| Formula | Symmetry | Case | Theory | Remark | ω_max(Γ) [1/cm] | experiment |
|---|---|---|---|---|---|---|
| ordered Sn0.25Ge0.75 | P3m1 | - | PET-MAD-S 1.6 (machine-learned potential) | without LO-TO splitting | 273 | - |
| Si | - | sheet | PBE+D3(BJ) | without LO-TO splitting | 591 | - |
| zincblende AlN | - | (111) plane strained biaxially by -2% | MACE-MPA-0+D3(BJ) (machine-learned potential) | without LO-TO splitting | 672 | AlN (F-43m): highest zone-centre phonon 646 cm⁻¹ (film, infrared spectroscopic ellipsometry) |
| InGaPBi | Pmm2 | - | DFT-PBEsol | without LO-TO splitting | 286 | - |
| CoCuS2 | R-3m | - | PET-OMat-S (machine-learned potential) | without LO-TO splitting | 295 | - |
| ordered BaZr0.5Ti0.5O3 | Fm-3m | - | SevenNet-l3i5 (machine-learned potential) | without LO-TO splitting | 756 | - |
| ordered Ge0.75Si0.25 | P-3m1 | (11-20) plane strained biaxially by +1% | Tersoff (force field) | without LO-TO splitting | 423 | - |
| cuprite Cu2O | - | [001], [110] shear strain component = +4.5% | PET-OMat-S (machine-learned potential) | without LO-TO splitting | 636 | unstrained Cu2O (cuprite, Pn-3m): highest zone-centre phonon 605 cm⁻¹ (single crystal, infrared reflectance with Kramers-Kronig transformation) |
| Rb3Cl2Br | P-3m1 | - | PET-OMat-S (machine-learned potential) | without LO-TO splitting | 106 | - |
| ordered ZnSe0.5Te0.5 | P3m1 | - | DFT-PBE | without LO-TO splitting | 197 | - |
| CdHgTe2 | P-4m2 | - | Stillinger-Weber (force field) | without LO-TO splitting | 194 | - |
| Cu2InAlTe4 | I-4 | - | PBE+D3 | without LO-TO splitting | 300 | - |